DFT results

Ga2AlP3 in P3m1, +1% uniaxial strain along [0001] by PBE0@PBE => computed band gap 2.9 eV
Co4HfZrSi4 in C2/m by PBE => density of states within about 0.2 eV of the Fermi level 0.510 states/eV per atom
perovskite SrMoO3 in Pm-3m, at 2 GPa by PBEsol => volume 12 Å³ per atom
rhombohedral LaFeO3, at 6 GPa by PBEsol => lattice constant a 5.497 Å, lattice constant c 13.10 Å, density 7.053 g/cm³, mean distance to the nearest neighbour 2.044 Å, shortest distance from La to its first shell of neighbours 2.366 Å, longest distance from La to its first shell of neighbours 2.366 Å; vs experiment: LaFeO3 (orthorhombic perovskite, Pbnm, Pnma) at ambient pressure: density = 6.705 g/cm³ (powder, XRD Rietveld refinement)
ordered InP0.6As0.4 in R3m by PET-OMat-S (machine-learned potential) => formation energy -0.2 eV per atom
zincblende GaAs by PBE => volume 24 Å³ per atom; vs experiment: volume = 22.59 Å³/atom (diffraction)
Na3TaNb2O9 in P-3m1, biaxial ε_∥ = +2%, (0001) plane by SevenNet-l3i5 (machine-learned potential) => energy relative to the unstrained cell 8.479 meV/atom, mean in-plane stress, positive in tension 5.296 GPa
Ba3HfTi2O9 in Amm2 by PBEsol => computed smallest direct gap 2.486 eV